First-principles data

tetragonal Rb$_4$TlF$_5$ (I4, No. 79); DFT-PBEsol; calculated widest DOS gap near the Fermi level E$_F$: 4.467 eV; calculated E$_{LUMO}$ − E$_{HOMO}$: 4.467 eV
monoclinic Cs$_2$K$_2$OsO$_4$ (C2/m, No. 12); r2SCAN+D3(BJ)-ATM; calculated widest DOS gap near the Fermi level E$_F$: 1.298 eV; calculated E$_{LUMO}$ − E$_{HOMO}$: 0.806 eV
rhombohedral BaSrTl$_2$I$_6$ (R3, No. 146); DFT-PBEsol; calculated widest DOS gap near the Fermi level E$_F$: 3.314 eV; calculated E$_{LUMO}$ − E$_{HOMO}$: 3.314 eV
rhombohedral NaScPb$_2$O$_6$ (R3, No. 146), In at the Pb position (site 1 of 2), 1 of 6 replaced; DFT-HSE06; calculated widest DOS gap near the Fermi level E$_F$: 1.027 eV; calculated E$_{LUMO}$ − E$_{HOMO}$: 0.448 eV; total spin moment m$_s$ of the cell: 1 μ_B; largest local magnetic moment (spin contribution): 0.300 μ_B
SnPtSe4 (C2/m), Bi substituting for Se (next to 2 Pt and 1 Sn), 1 in 24; TASK; calculated widest DOS gap near the Fermi level E$_F$: 0.658 eV; calculated E$_{LUMO}$ − E$_{HOMO}$: 0.000 eV
trigonal Sn$_3$GeSSe$_7$ (P3m1, No. 156), Te at the Se position (site 7 of 7), 1 of 28 replaced; RS-DDH; calculated widest DOS gap near the Fermi level E$_F$: 0.520 eV; calculated E$_{LUMO}$ − E$_{HOMO}$: 0.520 eV
Na2Al2SSe3 (C2), Sb substituting for S, 1 in 6; DD-r2SCANH (remark: doubtful); calculated widest DOS gap near the Fermi level E$_F$: 2.364 eV
tetragonal InAlPAs (P$\bar{4}$m2, No. 115), Ge at the P position, 1 of 8 replaced; DFT-r2SCAN; calculated widest DOS gap near the Fermi level E$_F$: 1.254 eV; calculated E$_{LUMO}$ − E$_{HOMO}$: 0.000 eV
SnAl4O7 (Pmn21); DFT-r2SCAN; calculated widest DOS gap near the Fermi level E$_F$: 3.965 eV; calculated E$_{LUMO}$ − E$_{HOMO}$: 3.965 eV
trigonal ScBi$_3$Sb$_2$Te$_9$ (P3m1, No. 156); rVV10; calculated widest DOS gap near the Fermi level E$_F$: 0.295 eV; calculated E$_{LUMO}$ − E$_{HOMO}$: 0.295 eV
monoclinic Ba$_2$TiSe$_4$ (P2$_1$/m, No. 11), neutral Ba vacancy (11-fold site), supercell of 28 atoms; DFT-PBEsol; calculated widest DOS gap near the Fermi level E$_F$: 1.655 eV; calculated E$_{LUMO}$ − E$_{HOMO}$: 0.000 eV
monoclinic Zn$_3$AsCl$_3$ (Pm, No. 6), neutral Zn vacancy (site 2 of 3), supercell of 28 atoms; DFT-PBEsol; calculated widest DOS gap near the Fermi level E$_F$: 0.979 eV; calculated E$_{LUMO}$ − E$_{HOMO}$: 0.979 eV
TiPtO4 (I41md), F substituting for O (next to 2 Pt and 1 Ti), 1 in 24; DFT-PBEsol; calculated widest DOS gap near the Fermi level E$_F$: 0.482 eV; calculated E$_{LUMO}$ − E$_{HOMO}$: 0.000 eV
tetragonal Sc$_6$GaN$_7$ (I4/mmm, No. 139), Mg at the Sc position (site 1 of 3), x_Mg = 8.33%; DFT-HSE06; calculated widest DOS gap near the Fermi level E$_F$: 0.922 eV; calculated E$_{LUMO}$ − E$_{HOMO}$: 0.000 eV
rhombohedral Ba$_3$V$_2$O$_8$ (R$\bar{3}$m, No. 166), Pt at the vanadium position, 1 of 4 replaced; PBE0-1/3; calculated widest DOS gap near the Fermi level E$_F$: 3.725 eV; calculated E$_{LUMO}$ − E$_{HOMO}$: 3.725 eV; total spin moment m$_s$ of the cell: 1 μ_B; largest local magnetic moment (spin contribution): 0.359 μ_B; vs experiment: undoped Ba3V2O8 (R-3m): band gap = 3.8 eV (powder, diffuse reflectance)
monoclinic AgVF$_6$ (C2/m, No. 12), neutral Ag vacancy, supercell of 32 atoms; DFT-r2SCAN; calculated widest DOS gap near the Fermi level E$_F$: 1.170 eV; calculated E$_{LUMO}$ − E$_{HOMO}$: 0.000 eV
rhombohedral Ba$_6$Ni$_5$O$_{15}$ (R32, No. 155); SOGGA11 (remark: doubtful); calculated widest DOS gap near the Fermi level E$_F$: 0.356 eV
monoclinic Cs$_2$Tl$_3$Br$_5$ (C2/m, No. 12); DFT-HSE06; calculated widest DOS gap near the Fermi level E$_F$: 3.761 eV; calculated E$_{LUMO}$ − E$_{HOMO}$: 3.761 eV
monoclinic Mg$_2$Zn$_2$S$_3$Se (Pm, No. 6), P at the S position (site 1 of 3), 1 of 12 replaced; DD-r2SCANH; calculated widest DOS gap near the Fermi level E$_F$: 2.101 eV; calculated E$_{LUMO}$ − E$_{HOMO}$: 1.762 eV; total spin moment m$_s$ of the cell: 1 μ_B; largest local magnetic moment (spin contribution): 0.320 μ_B
ilmenite-type CuVO3 (R-3), Ir substituting for V, 1 in 8; DFT-HSE06; calculated widest DOS gap near the Fermi level E$_F$: 0.908 eV; calculated E$_{LUMO}$ − E$_{HOMO}$: 0.000 eV
cubic Mg$_2$C (Fm$\bar{3}$m, No. 225), Y at the Mg position, 1 of 32 replaced; r2SCANh (remark: doubtful: a missing or small moment may come from starting with too little spin, or none); calculated widest DOS gap near the Fermi level E$_F$: 1.408 eV; total spin moment m$_s$ of the cell: 0.000 μ_B; largest local magnetic moment (spin contribution): 0.000 μ_B
Ba3MgTaNbO9 (P3m1), neutral O vacancy (next to 1 Mg and 1 Ta), 30-atom cell; GW (G₀W₀@r2SCAN); calculated widest DOS gap near the Fermi level E$_F$: 2.476 eV
orthorhombic Na$_2$PdSe$_2$ (Cmc2$_1$, No. 36), Cl at the Se position (site 2 of 2), x_Cl = 5%; DFT-HSE06; calculated widest DOS gap near the Fermi level E$_F$: 1.407 eV; calculated E$_{LUMO}$ − E$_{HOMO}$: 0.000 eV
wurtzite ZnSe (P63mc), C substituting for Zn, 1 in 18; DFT-HSE06; calculated widest DOS gap near the Fermi level E$_F$: 1.797 eV; calculated E$_{LUMO}$ − E$_{HOMO}$: 1.797 eV; vs experiment: undoped ZnSe (wurtzite, P63mc): band gap = 2.8 eV
ZrO2 (Pca21), Ca substituting for Zr, 25% Ca; DSH; calculated widest DOS gap near the Fermi level E$_F$: 2.391 eV; calculated E$_{LUMO}$ − E$_{HOMO}$: 1.643 eV; total spin moment m$_s$ of the cell: 2 μ_B; largest local magnetic moment (spin contribution): 0.765 μ_B; vs experiment: ZrO2 (phase not stated): band gap = 5.8 eV (gate oxide)
cubic Ra$_2$ScSbO$_6$ (Fm$\bar{3}$m, No. 225), Hf at the Sc position, 1 of 4 replaced; MGGAC; calculated widest DOS gap near the Fermi level E$_F$: 3.756 eV; calculated E$_{LUMO}$ − E$_{HOMO}$: 0.000 eV
MgGeO$_3$ ilmenite, Co at the Mg position, 1 of 8 replaced; BLYP (remark: doubtful); calculated widest DOS gap near the Fermi level E$_F$: 1.144 eV; vs experiment: undoped MgGeO3 (Pbca): optical gap = 5.68 eV (polycrystal, 295 K, diffuse reflectance)
tetragonal SrZnBiF (P4/nmm, No. 129), Te at the Bi position, 1 of 8 replaced; DFT-HSE06; calculated widest DOS gap near the Fermi level E$_F$: 0.270 eV; calculated E$_{LUMO}$ − E$_{HOMO}$: 0.000 eV
tetragonal CdGa$_2$O$_4$ (P$\bar{4}$2m, No. 111), neutral O vacancy, supercell of 28 atoms; DSH; calculated widest DOS gap near the Fermi level E$_F$: 4.078 eV; calculated E$_{LUMO}$ − E$_{HOMO}$: 4.078 eV; vs experiment: undoped CdGa2O4 (Fd-3m): band gap = 3.5 eV (powder, diffuse reflectance)
TiSn3S8 (P3m1), N substituting for S (site 6 of 8), 1 in 24; DD-r2SCANH; calculated widest DOS gap near the Fermi level E$_F$: 1.534 eV; calculated E$_{LUMO}$ − E$_{HOMO}$: 1.534 eV; total spin moment m$_s$ of the cell: 1 μ_B; largest local magnetic moment (spin contribution): 0.613 μ_B
In4Se3S, Cl substituting for Se (site 3 of 3) in a sheet, 1 in 12; DFT (LDA); calculated widest DOS gap near the Fermi level E$_F$: 1.260 eV; calculated E$_{LUMO}$ − E$_{HOMO}$: 0.000 eV
Mg4TiSiO8 (C2/m), neutral Mg vacancy (6-fold site), 28-atom cell; r2SCAN+D3(BJ)-ATM; calculated widest DOS gap near the Fermi level E$_F$: 2.068 eV; calculated E$_{LUMO}$ − E$_{HOMO}$: 0.025 eV